Computed values

Al3InGaN5 (R3m) by PBE (remark: doubtful) -> hole effective mass (harmonic mean over directions) 1.207 m_e
Cd2SbCl (R-3m) by PBE -> cell volume per atom 27.8 Å^3/atom
trigonal SnSiC$_{2}$ (P3m1) by r2SCAN (remark: doubtful: it includes the strain energy of another functional's geometry) -> formation energy per atom 0.36 eV per atom
cubic antiperovskite PbCa$_{3}$O by PBEsol -> formation energy per atom -1.63 eV per atom
WS2 (P-3m1) by PBE+D3(BJ) -> cell volume per atom 17.2 Å^3/atom; vs experimental value: WS2 (R3m): volume 17.74 Å³/atom (diffraction)
rhombohedral Al$_{3}$InO$_{6}$ (R3), biaxially strained by -1.5% in the (10$\bar{1}$0) plane by PBE -> cell volume per atom 9.5 Å^3/atom
MgCu2Se2 (P-4m2) by PBE -> cell volume per atom 20.3 Å^3/atom
FeNbAs2Cl2 (P-6m2), +2% biaxial strain in the (0001) plane by LDA -> average DOS within approximately ±0.2 eV of the Fermi level 0.597 states/eV per atom, spin polarization near the Fermi level 20.96 %, largest atomic spin magnetic moment 0.445 μ_B
Fe2Co4PbSi (R-3m), +1% biaxial strain in the (0001) plane by PBEsol -> average DOS within approximately ±0.2 eV of the Fermi level 0.675 states/eV per atom, spin polarization near the Fermi level -30.86 %, largest atomic spin magnetic moment 2.757 μ_B
hexagonal CuLu$_{3}$S$_{3}$Te$_{2}$ (P$\bar{6}$2m) by PBE -> formation energy per atom -1.08 eV per atom
rhombohedral BiCo$_{2}$Zr$_{2}$Sb (R3m) by PBE -> formation energy per atom -0.60 eV per atom
rhombohedral BiSbSTe$_{2}$ (R3m), biaxially strained by +1% in the (0001) plane by r2SCAN+D4 -> E$_{strain}$ 1.494 meV atom⁻¹, avg. in-plane stress (+ = tension) 0.786 GPa
trigonal Zn$_{2}$CdMgS$_{4}$ (P3m1) by PBE0@PBE -> calculated band gap 3.48 eV
cubic carbon (Fd$\bar{3}$m) by PBE -> ε$_{∞}$ (isotropic average) 5.857, direction-averaged n(0) 2.420, birefringence Δn (n$_{e}$ − n$_{o}$) 0.000; vs experimental value: electronic permittivity 5.66 (diamond), refractive index 2.419 (diamond, at 589 nm, yellow light); C (graphite, P63/mmc): size of the birefringence 0.5 (single crystal)
hexagonal TiGe (P6$_{3}$/mmc) by MACE-MPA-0 (machine-learned potential) -> cell volume per atom 21.7 Å^3/atom
fluorite-type cobalt disilicide (Fm$\bar{3}$m) by LDA -> average DOS within approximately ±0.2 eV of the Fermi level 0.329 states/eV per atom, ⟨v$_{F}$⟩ 7.686 10⁵ m/s